Crystal & Symmetry & System & Theory & Remark & Result & experiment \\
\hline
ZrGeSb & P4/nmm & - & r²SCAN & - & magnetic moment 0.0 μB per atom & - \\
TaRe$_{2}$B & Pnma & - & GGA-PBE & - & enthalpy of formation -0.4 eV per atom & - \\
Ir$_{2}$GeSi & P2$_{1}$/m & - & r²SCAN & - & cell volume per atom 15 Å³ per atom & - \\
Ca$_{2}$AuSb & Fm$\bar{3}$m & - & r²SCAN & - & enthalpy of formation -1.0 eV per atom & - \\
CaCoGe$_{2}$ & Cmcm & - & r²SCAN & - & magnetic moment 0.0 μB per atom & - \\
dicalcium ruthenate (Ca$_{2}$RuO$_{4}$) & Cmce & - & r²SCAN & the magnetic order is undecided & magnetic moment 0.3 μB per atom & - \\
Ta$_{3}$Ir$_{13}$P$_{2}$ & P4/mmm & - & r²SCAN & - & cell volume per atom 15 Å³ per atom & - \\
Sr$_{2}$Mn$_{3}$Ti$_{2}$O$_{10}$ & Imm2 & - & r²SCAN & - & cell volume per atom 11 Å³ per atom & - \\
Cs$_{2}$CoAs$_{2}$ & Amm2 & double counting: following, kelvin: 600 & PBEsol+DMFT at 600 K, paramagnetic & - & DMFT band gap in the paramagnetic phase 0.0 eV; DMFT mass enhancement 1/Z 3.0; γ per formula unit (DMFT) 52.7 mJ/(mol K²); maximum persistent local moment μ$_{loc}$ (one Cartesian component, paramagnetic DMFT) 1.0 μ_B; largest single-axis instantaneous local moment from dynamical mean-field theory 1.54 μ_B & - \\
TlCoCl3 & Pm-3m & - & r2SCAN+U+rVV10 & - & largest local moment 2.63 μ_B; magnetization 0.00 T; E(lowest non-FM order) − E(FM) -77 meV per magnetic atom & - \\
Hf$_{4}$NiCu & I422 & - & GGA-PBE & - & cell volume per atom 18 Å³ per atom & - \\
manganese bismuth (MnBi) & P4/nmm & - & r2SCAN+rVV10 & - & enthalpy of formation 0.2 eV per atom & MnBi (P63/mmc): formation enthalpy -0.102 eV/atom (298 K) \\
La2Cr2O5 & P42/m & - & r2SCAN+U & - & largest local moment 2.84 μ_B; magnetization 0.00 T; E(lowest non-FM order) − E(FM) -201 meV per magnetic atom & - \\
Sc2VGaC2 & P-6m2 & - & r²SCAN & - & cell volume per atom 14 Å³ per atom & - \\
Ba$_{2}$CaCl$_{6}$ & Fm$\bar{3}$m & - & GGA-PBE & - & enthalpy of formation -2.4 eV per atom & - \\
monoclinic hafnia & P2$_{1}$/c & - & GGA-PBEsol & - & cell volume per atom 11 Å³ per atom & volume 11.53 Å³/atom (diffraction) \\
Sm$_{5}$CuPb$_{3}$ & P6$_{3}$/mcm & - & r²SCAN & - & enthalpy of formation -0.6 eV per atom & - \\
Ba$_{2}$Fe$_{2}$O$_{3}$S$_{2}$ & R$\bar{3}$c & - & r²SCAN & - & cell volume per atom 23 Å³ per atom & - \\
SrBiO$_{2}$Cl & Cmcm & - & r2SCAN+rVV10 & - & crystal density 6.18 g/cm^3; formation energy with respect to competing phases -55 meV per atom; cohesive energy 4.57 eV per atom & - \\
Ba$_{2}$NiO$_{3}$ & Cmcm & - & r2SCAN+U & - & largest local moment 1.49 μ_B; magnetization 0.00 T; E(lowest non-FM order) − E(FM) -134 meV per magnetic atom & - \\
Ba$_{3}$Ho$_{4}$O$_{9}$ & R32 & - & r²SCAN & - & cell volume per atom 17 Å³ per atom & Ba3Ho4O9 (R3): volume 16.86 Å³/atom (diffraction) \\
Y4Pt3Hg & Pm & - & r²SCAN & - & cell volume per atom 23 Å³ per atom & - \\
schafarzikite-type CoAs$_{2}$O$_{4}$ & - & - & r2SCAN+U & - & enthalpy of formation -1.4 eV per atom & - \\
Na3PO4 & Pmn21 & - & GGA-PBE & - & cell volume per atom 14 Å³ per atom & - \\